According to Boltzmann equation in the hybrid HSE06, CuNd2BaO5 (Pnma) (temperature: 300) (remark: without scattering by spins) has a mean lattice thermal conductivity in HSE06 at 300 K of 1.95 W/(m K), a lattice thermal conductivity in its worst direction at 300 K by the Boltzmann equation in HSE06 of 1.76 W/(m K) and a ratio of the best direction's lattice thermal conductivity to the worst's at 300 K by the Boltzmann equation in HSE06 of 1.28.

According to r2SCAN+rVV10, Tm5S7 (C2/m) has a volume of 23.2 Å³/atom.

According to r2SCAN, the (11-20) surface of ScAgSe2 (R3m) (remark: perhaps lowered by a distortion) has a surface energy of 0.49 J/m2.

According to r2SCAN+U, delafossite CuYO2 (R-3m) has a strongest infrared line of 326 cm⁻¹, a strength of the strongest infrared line of 1444 km/mol per formula unit, a strength per volume of all the infrared lines of 37.17 km/mol per Å³, a share of the strongest infrared line in the strength of all of 63 % and a highest vibration at Γ, without the longitudinal shift of 667 cm⁻¹.

According to r2SCAN, the (101) surface of Ag2CaSi2 (I4/mmm) has a surface energy of 1.05 J/m2.

According to r2SCAN+rVV10, CuBiO2 (P2_1/m) has a lattice thermal conductivity along a at 300 K by the Boltzmann equation in r2SCAN of 5.84 W/(m K), a lattice thermal conductivity along b at 300 K by the Boltzmann equation in r2SCAN of 6.86 W/(m K), a lattice thermal conductivity along c at 300 K by the Boltzmann equation in r2SCAN of 4.08 W/(m K), a free path beyond which half of the heat is carried at 300 K by the Boltzmann equation in r2SCAN of 50.7 nm, a mean lattice thermal conductivity with one isotope of each element at 300 K by the Boltzmann equation in r2SCAN of 5.36 W/(m K) and a share of the heat-carrying phonons' scattering that is by four-phonon collisions at 300 K by the Boltzmann equation in r2SCAN of 8.6 %.

According to r2SCAN+rVV10, Zn3HgSb8 (P2_1) (temperature: 300) has a lattice thermal conductivity in its best direction at 300 K by the Boltzmann equation in r2SCAN of 2.69 W/(m K), a mean lattice thermal conductivity with one isotope of each element at 300 K by the Boltzmann equation in r2SCAN of 2.55 W/(m K), a share of the heat-carrying phonons' scattering that is by four-phonon collisions at 300 K by the Boltzmann equation in r2SCAN of 13.6 %, a free path beyond which half of the heat is carried at 300 K by the Boltzmann equation in r2SCAN of 193.6 nm, a lattice thermal conductivity along a at 300 K by the Boltzmann equation in r2SCAN of 2.64 W/(m K) and a lattice thermal conductivity along b at 300 K by the Boltzmann equation in r2SCAN of 2.69 W/(m K).

According to r2SCAN+rVV10, orthorhombic silver aluminum oxide has a shear modulus of 31 GPa and a Young's modulus of 87 GPa.

According to DD-r2SCANH with spin-orbit coupling, CaRb4O3 (Cc) has an excess of the least direct gap over the band gap by DD-r2SCANH of 0.08 eV.

At the r2SCAN level, the (111) surface of InRh2Sc (P4/mmm) shows a surface energy of 1.58 J/m2.

At the HSE06 level, AlNb3O6 (P6322) shows a theoretical least direct gap of 2.35 eV, a density of 6.15 g/cm³ and an energy above competing phases of 59 meV/atom.

According to r2SCAN, NbGe (Pnma) has a density of 7.66 g/cm³, an energy above competing phases of 273 meV/atom, a cohesive energy of 5.34 eV/atom and a states at Fermi level of 0.78 per eV per atom.

According to HSE06, LuLi3At6 (P312) (wavelength: 193) has a refractive index at 193 nm on HSE06's bands of 2.36 and a birefringence at 193 nm on HSE06's bands of 0.172.

At the HSE06 with spin-orbit coupling level, tin(II) sulfide (SnS) (P4/nmm) shows an excess of the least direct gap over the band gap by HSE06 with spin-orbit coupling of 0.15 eV and a narrowing of HSE06's band gap by spin-orbit coupling of 0.03 eV.

According to HSE06, on the structure from r2SCAN, K6Ta3Nb3O24B4 (P-62m) has an electronic permittivity in HSE06 of 3.79.

According to r2SCAN, Ca4GaSe3 (Cmcm) has an energy of formation of -1.86 eV/atom.

At the r2SCAN level, Pt3La8Te5 (R-3m) shows an energy of formation of -1.58 eV/atom.

According to Boltzmann equation in PET-MAD, on a structure that the potential relaxed and DFT didn't, Be2W2HfC4 (R-3m) (temperature: 300) has a mean lattice thermal conductivity at 300 K by the Boltzmann equation in a learned potential of 37.44 W/(m K), a lattice thermal conductivity in its best direction at 300 K by the Boltzmann equation in a learned potential of 48.08 W/(m K), a lattice thermal conductivity in its worst direction at 300 K by the Boltzmann equation in a learned potential of 16.17 W/(m K), a ratio of the best direction's lattice thermal conductivity to the worst's at 300 K by the Boltzmann equation in a learned potential of 2.97, a mean lattice thermal conductivity with one isotope of each element at 300 K by the Boltzmann equation in a learned potential of 40.69 W/(m K) and a mean width of the phonons, as a share of their frequency, at 300 K by the Boltzmann equation in a learned potential of 0.50 %.

At the r2SCAN level, NaVS2 (C2/m) (remark: the magnetic order is undecided) shows a net moment of 0.50 μB/atom.

According to r2SCAN, Zn3TeO6 (R-3) has a volume of 11.2 Å³/atom. When Zn3TeO6 (C2/c) is measured, the volume is 11.32 Å³/atom (293 K, diffraction).

At the r2SCAN level, Al2Nb2ZrHf3 (Pm) shows an energy of formation of -0.24 eV/atom.

At the r2SCAN level, MgAlB4 (P6/mmm) shows an energy of formation of -0.19 eV/atom.

At the r2SCAN+rVV10 level, SiAs2S4 (C2) shows a volume of 24.9 Å³/atom.

At the perturbation theory (r2SCAN) level, SrCdO2 (R-3m) (temperature: 600, bands: hse06, carriers: holes, doping: 21) shows an electronic permittivity, as AMSET was given it of 4.3.

At the PBEsol, from the optical spectrum level, SnPdMg (F-43m) (wavelength: 633, thickness: 10) shows a plasma energy of the free electrons of 7.45 eV.

According to strained cells' levels (r2SCAN, without spin-orbit coupling), Zn2CdTe3 (Cc) (temperature: 600, bands: hse06, carriers: holes, doping: 19) has a holes' deformation potential of 2.1 eV.

According to r2SCAN, the (10-12) surface of BeMgBN (P6_3/mmc) has a surface energy of 1.73 J/m2.

According to HSE06, InPdZrLi (F-43m) has a theoretical least direct gap of 1.42 eV.

At the r2SCAN level, AlIr2ReY4CaH24 (R3m) shows an energy above competing phases of 14 meV/atom and a cohesive energy of 3.57 eV/atom.

At the r2SCAN level, Y6LuSbSe7 (F-43m) shows a density of 5.85 g/cm³, an energy above competing phases of 10 meV/atom, a cohesive energy of 5.28 eV/atom and a states at Fermi level of 0.36 per eV per atom.

According to r2SCAN, Ba6Mg12Bi11Sb (P31m) has a volume of 34.2 Å³/atom.

At the r2SCAN level, alpha-Zn3P2 (P42/nmc) shows a volume of 18.3 Å³/atom. As measured, it has a volume of 18.59 Å³/atom (diffraction).